Calculated properties

Calculations on CSi7 (R3) (+1.6% biaxial strain in the (0001) plane) with Tersoff (force field) yield a volume of 15.9 A^3/atom.
With PBE+D3(BJ), we obtain for MgSn5O6 (No. 99) (+1.6% biaxial strain in the (001) plane, other dimensions held) a hole effective mass (harmonic mean over directions) of 1.484 m_0, a strain-induced change in total energy of 4.414 meV atom⁻¹ and a half-trace of the in-plane stress tensor (compression negative) of 2.729 GPa.
With DFT-r2SCAN, we obtain for ordered CdS0.5Se0.5 (No. 166) a volume of 21.7 A^3/atom.
Calculations on Li6CS (No. 187) with DFT-PBEsol yield a D(E) averaged from about 0.2 eV below to about 0.2 eV above E_F of 0.109 states/eV per atom.
Calculations on PbCd2F6 (No. 139) (-1.5% biaxial strain in the (001) plane) with DFT-PBE yield a strain-induced change in total energy of 3.572 meV atom⁻¹ and a half-trace of the in-plane stress tensor (compression negative) of -2.283 GPa.
Calculations on β-Li2SO4 (P21/c) (-3% uniaxial strain along [010], other dimensions held) with RPBE yield a calculated smallest direct gap of 6.015 eV.
With DFT (LDA), we obtain for galena (PbS) a Hill-averaged Poisson ratio of 0.269, a longitudinal acoustic velocity (polycrystalline average) of 3.809 km s⁻¹, a transverse wave speed c_T in a polycrystalline solid of 2.142 km s⁻¹ and a Debye characteristic temperature from elastic data of 242.0 K. In experiments on it, the Poisson's ratio is 0.28 (rock salt, ultrasonic sound velocity), the longitudinal speed of sound is 3.65 km/s (from the elastic moduli and density), the transverse speed of sound is 1900 m/s, or 1.9 km/s (300 K, ultrasonic pulse-echo) and the Debye temperature is 227 K (cubic, single crystal).
With MACE-MPA-0 (machine-learned potential), we obtain for TiNbCo4 (No. 216) a volume of 12.7 A^3/atom.
Calculations on MgHg3Ge2Se8 (No. 5) with DFT-PBE yield a m_e* of 0.09 m_0.
With PET-OMat-S (machine-learned potential), we obtain for ordered Hf0.25Zr0.75N (No. 12) (remark: without LO-TO splitting) a highest phonon wavenumber at q = 0 (without LO–TO splitting) of 503 1/cm.
Calculations on AgNi2Al (No. 216) (at 12 GPa) with optB88-vdW yield a volume of 12.3 A^3/atom.
Calculations on an isolated sheet of NbWReS6 (-1% uniaxial strain in its plane, at right angles to a shortest lattice vector) with DFT (LDA) yield an E_vac − E_VBM of 5.97 eV.
Calculations on MgCoSn4 (I4/mcm) with DFT-PBE yield a volume of 22.2 A^3/atom.
With DFT-PBE, we obtain for rock-salt LiF (+1% biaxial strain in the (001) plane) a calculated E_g of 8.79 eV. Measurements on unstrained LiF (Fm-3m) find a band gap of 13.6 eV (direct, at zone centre).
Calculations on L12 Cu3Ag (No. 221) (-2% biaxial strain in the (001) plane) with rVV10 (remark: doubtful) yield a ⟨v_F⟩ of 8.357 10⁵ m/s.
With PET-MAD-S 1.6 (machine-learned potential), we obtain for NbPF (Cmmm) a volume of 16.3 A^3/atom.
Calculations on alpha-PbO2-type MgH2 (+2% biaxial strain in the (001) plane) with DFT-PBE yield a unit cell dimension a of 4.586 Å, a lattice parameter b of 5.541 Å, a lattice parameter c of 4.867 Å, a ρ_calc of 1.414 g/cc, a mean NN distance of 1.935 Å and a minimum distance from Mg to its nearest neighbors of 1.935 Å. When MgH2 (Pbcn) is measured, a = 4.521, b = 5.438, c = 4.934 Å (295 K, powder diffraction, on the paper's own axes). When unstrained MgH2 (rutile, P42/mnm) is measured, the density is 1.419 g/cm³ (X-ray).
Calculations on SnSi3 (P-4m2) (on the lattice of GeSi3) with PET-OMAD-S (machine-learned potential) yield a G_VRH of 27.02 GPa, a Young's modulus (Voigt–Reuss–Hill average) of 75.35 GPa, a second-order elastic constant C11 of 171.8 GPa, a second-order elastic constant C12 of 84.53 GPa, a second-order elastic constant C13 of 102.9 GPa and a second-order elastic constant C33 of 145.5 GPa.
With DFT-PBEsol, we obtain for KLaZr2O6 (No. 121) (+4.5% biaxial strain in the (100) plane) (remark: doubtful) a m_e* of 1.37 m_0.
With DFT-PBE, we obtain for Mo5Ni (Cmmm) (at 7.5 GPa) a D(E) averaged from about 0.2 eV below to about 0.2 eV above E_F of 1.023 states/eV per atom.
With PBE+D3, we obtain for Li5AsO (No. 216) a calculated E_g of 0.47 eV.
With DFT-r2SCAN, we obtain for MgSiO3 (No. 8) a m_e* of 0.45 m_0.
With DFT-r2SCAN, we obtain for B2 RhAl (at 6 GPa) a volume of 12.9 A^3/atom.
With DFT-PBE, we obtain for Pb6S3SeTe2 (C2/m) (-1% biaxial strain in the (100) plane) a volume of 29.8 A^3/atom.